Simulation summary

Calculations on Mg2Ga2O2Se3 [P-3m1] with rev-vdW-DF2 yield a shear modulus (VRH average) of 18.92 GPa, a Young's modulus (Voigt–Reuss–Hill average) of 49.23 GPa, an elastic tensor component C11 of 94.49 GPa, an elastic tensor component C12 of 49.96 GPa, an elastic tensor component C13 of 13.96 GPa and an elastic tensor component C33 of 55.07 GPa.
With r²SCAN, we obtain for BaSr2FeO5 [Immm] (spins ferromagnetic) (remark: doubtful: the k-mesh, or the interpolation on it, may be too coarse) a largest atomic spin magnetic moment of 2.555 μ_B.
Calculations on TaW₂Ti₄Cu₂ [C2/m, No. 12] with MACE-MPA-0 (machine-learned potential) (remark: without LO-TO splitting) yield an ω_max(Γ) of 234 1/cm.
With r²SCAN, we obtain for CsRbNa₂Cd₂O₄ [C2, No. 5] a calculated smallest direct gap of 1.810 eV.
With HSE06+BSE, we obtain for RbScS₂ [P6₃/mmc, No. 194] an Eb (lowest direct exciton) of 0.592 eV, a lowest dipole-allowed exciton energy of 3.067 eV and a RI at 589 nm (incl. excitons) of 2.609.
With CHGNet 0.3.0 (machine-learned potential), we obtain for BaHfV₂O₈ [P3̄m1, No. 164] a bulk modulus B of 49 GPa.
Calculations on Co₄Ga₃Al [R3̄m, No. 166] with HSE yield a heat of formation of -0.2 eV per atom.
Calculations on C₆H₈N₂O₂ [P2₁/c, No. 14] (external pressure of 1.5 GPa) with r2SCAN+D3(BJ) yield an atomic volume of 8 A^3/atom. When C6H8N2O2 (P21/c) at ambient pressure is measured, the volume is 9.13 Å³/atom (100 K, diffraction).
Calculations on MgPbSSe [R3m] with vdW-DF-cx (remark: doubtful: it includes the strain energy of another functional's geometry) yield a heat of formation of -1.0 eV per atom.
Calculations on Sc2Co3Al [P63/mmc] with PET-OMat-S (machine-learned potential) (remark: without LO-TO splitting) yield an ω_max(Γ) of 366 1/cm.
With N12, we obtain for CoNi₃Mn₂ [P3m1, No. 156] a magnetic moment of 0.5 μB per atom.
With rev-vdW-DF2, we obtain for S [P4₂/mnm, No. 136] (external pressure of 4 GPa) (remark: doubtful) a density of states within about 0.2 eV of the Fermi energy of 0.559 states/eV per atom and a ⟨vF⟩ of 4.908 10⁵ m/s.
With HSE, we obtain for In2B2NAs3 [Amm2] (remark: doubtful: it relaxed to a cell whose proportions differ from the given one's by over 8%) a heat of formation of 0.3 eV per atom.
Calculations on CeZnIn [P6₃/mmc, No. 194] (under biaxial strain of +1.5% in the (112̄0) plane) with GGA-PBEsol yield an out-of-plane strain ε⊥ for the (112̄0) orientation of -0.891 %.
Calculations on TaCr₂ [P6₃/mmc, No. 194] with MACE-MPA-0 (machine-learned potential) yield a heat of formation of -0.1 eV per atom. When TaCr2 (cubic, Fd-3m) is measured, the formation enthalpy is -27 kJ/mol (298 K).
Calculations on SrOs₂O₆ [P6₃/mcm, No. 193] with N12 yield an elastic tensor component C44 of 27.26 GPa, a ν_VRH of 0.349, a longitudinal sound velocity vl (polycrystalline) of 4.458 km s⁻¹, a vt (polycrystal) of 2.149 km s⁻¹ and a Debye temperature (elastic) of 299.4 K.
Calculations on Hf3AuN [Pm-3m] with rVV10 (remark: without LO-TO splitting) yield an ω_max(Γ) of 555 1/cm.
Calculations on B₅AlN₄As₂ [R3, No. 146] with SCAN (remark: doubtful) yield an electron band mass of 0.78 m₀.
Calculations on Sn₄SiCGe₄ [P1, No. 1] (external pressure of 3 GPa) with HSE yield a calculated smallest direct gap of 0.745 eV.
Calculations on Mn₃Pd₇ [C2/m, No. 12] (spins antiparallel between neighbouring (010) planes) with r²SCAN yield a density of states within about 0.4 eV of the Fermi energy of 0.599 states/eV per atom and a largest atomic spin magnetic moment of 4.119 μ_B.
With GGA-PBEsol, we obtain for Cr₃Rh₄ [I4/mmm, No. 139] (under biaxial strain of +3% in the (001) plane) an atomic volume of 13 A^3/atom.
Calculations on Sn₃Si₅C₆Ge₂ [P3m1, No. 156] with r²SCAN yield a density of states within about 0.4 eV of the Fermi energy of 0.119 states/eV per atom.
With HSE06+BSE, we obtain for Ag₂AlF₅ [Immm, No. 71] an Eb (lowest direct exciton) of 1.520 eV.
With HSE, we obtain for NiPd₂ [C2/m, No. 12] (external pressure of 16 GPa) a calculated energy gap of 0.0 eV.